DFT results

Q: What does PBEsol+SOC give for MnCo2Al (Fm-3m)?
A: The net spin moment is 1.0 μB per atom.
Experiment gives MnCo2Al (Fm-3m) a saturation moment per atom of 1.002 μB (polycrystal, 4.2 K, magnetisation at 70 kOe).

Q: What does MS2 give for bcc lead (uniaxial strain ∥ [001]: +0.5%)?
A: The DOS within ~0.2 eV of E_F is 0.587 states/eV per atom and the ⟨v_F⟩ is 13.38 10⁵ m/s.

Task: estimate the DFT-LDA result for ordered Cs0.5Rb0.5O4Br0.5Cl0.5 (R3m).
Answer: ΔH_f -0.8 eV per atom

Task: estimate the AM05 result for Ti4RuPd (P4/mmm).
Answer: computed band gap 0.0 eV

Q: What does DFT (PBEsol) give for ordered Hf0.5Ti0.5Pd2 (Pmma)?
A: The cell volume per atom is 16 Å³/atom.

Q: What does DFT (PBEsol) give for Nb4Pd3 (P6/mmm)?
A: The bulk modulus B_0 is 215 GPa.

Q: What does SevenNet-0 (machine-learned potential) give for MoCu3RuNi3 (Cm)?
A: The ΔH_f is 0.1 eV per atom.

Q: What does SG4 give for SnPb2Si13 (P-42m)?
A: The computed band gap is 0.0 eV.

Task: estimate the r²SCAN+D4 result for C4H10N2O2 (Pnma) (+1.6% biaxial strain in the (100) plane, other dimensions held).
Answer: electron effective mass m* 2.44 m0

Q: What does DFT (PBEsol) give for Mn2B3 (Cmcm) (FM spin arrangement)?
A: The isotropic aggregate V_P is 9.247 km/s, the polycrystalline shear wave velocity is 5.460 km/s and the elastic-constant Debye temperature T_D is 916.5 K.

Task: estimate the PET-OMAD-S (machine-learned potential) result for Cu2SnP2 (I-42d).
Answer: lowest optical phonon frequency at Γ (imaginary shown as negative) -87.71 cm⁻¹

Task: estimate the MACE-MPA-0 (machine-learned potential) result for H4SnNI3 (R3).
Answer: ΔH_f -0.6 eV per atom

Q: What does DFT (PBEsol) give for FrK2AgAu2As2 (C2/m)?
A: The lowest optical phonon frequency at Γ (imaginary shown as negative) is 42.41 cm⁻¹, the E_onset (α = 10 μm⁻¹) is 1.515 eV, the reflectance R at λ = 589 nm is 40.66 %, the real refractive index (589 nm) is 3.714, the absorption index k at 589 nm is 1.678 and the real refractive index (193 nm) is 1.435.

Q: What does DFT (PBEsol) give for BaCoZnAl (R3m) (+4.5% biaxial strain in the (11-20) plane)?
A: The DOS within ~0.2 eV of E_F is 0.814 states/eV per atom, the ⟨v_F⟩ is 3.069 10⁵ m/s, the energy difference ΔE with respect to the unstrained lattice is 26.85 meV atom⁻¹ and the ⟨σ_∥⟩ (tension positive) is 3.955 GPa.

Task: estimate the r²SCAN+SOC result for ordered LaScHf0.5Zr0.5Pt2 (C222).
Answer: cell volume per atom 23 Å³/atom

Task: estimate the DFT (PBEsol) result for Sr2Cu2Cr2TeS5 (Pm).
Answer: net spin moment 0.5 μB per atom

Q: What does r2SCAN meta-GGA give for ordered ZnPbAs1.5P0.5 (C2)?
A: The density is 6.413 g/cm3, the average nearest-neighbor distance ⟨d_NN⟩ is 2.474 Å, the a-axis lattice constant is 13.30 Å, the b lattice parameter is 5.903 Å, the length of lattice vector c is 5.888 Å and the conventional unit cell angle β is 116.3 deg.

Q: What does DFT-LDA give for ScB3N4 (Amm2) (Ima2 order)?
A: The cell volume per atom is 8 Å³/atom.

Q: What does RS-DDH give for Ag2CuF4 (Cmce) (biaxially strained by +0.5% in the (001) plane) (remark: doubtful: the step to a band edge, which was taken from another method's bands, may not hold here)?
A: The computed band gap is 3.4 eV.

Task: estimate the HSE06 hybrid DFT result for Ti3VCrN5 (R3m) (biaxially strained by +2% in the (0001) plane) (remark: doubtful).
Answer: energy difference ΔE with respect to the unstrained lattice 13.63 meV atom⁻¹ and ⟨σ_∥⟩ (tension positive) 11.58 GPa

Task: estimate the HSE06 hybrid DFT result for Co2Se3 (cobalt(III) selenide) (R-3).
Answer: DOS within ~0.2 eV of E_F 0.169 states/eV per atom, spin polarization ratio near the Fermi energy 34.18 % and largest local spin magnetic moment μ_spin 2.108 Bohr magnetons

Task: estimate the r2SCAN meta-GGA result for Ti2Cr2CN3 (Cmm2).
Answer: DOS within ~0.4 eV of E_F 0.299 states/eV per atom and largest local spin magnetic moment μ_spin 2.577 Bohr magnetons

Q: What does PET-MAD-S 1.6 (machine-learned potential) give for ordered Hg0.4Mg0.6Te (R3m)?
A: The arithmetic mean of the Voigt and Reuss shear moduli is 10.84 GPa, the VRH-averaged elastic modulus E is 29.60 GPa, the c11 is 55.31 GPa, the c12 is 29.71 GPa, the c13 is 25.20 GPa and the c33 is 59.84 GPa.

Q: What does SCAN+rVV10 give for YAg2Ga2 (I4/mmm)?
A: The DOS within ~0.2 eV of E_F is 0.488 states/eV per atom.